compound & symmetry & experiment & functional & result \\
\hline
chalcopyrite cadmium tin phosphide & - & formation enthalpy = -89.8 kJ/mol & rev-vdW-DF2 & ΔH$_{f}$ -0.1 eV/atom \\
tetragonal lanthanum oxychloride & No. 129 & volume = 19.46 Å³/atom (diffraction) & BLYP & mean atomic volume 21 A^3/atom \\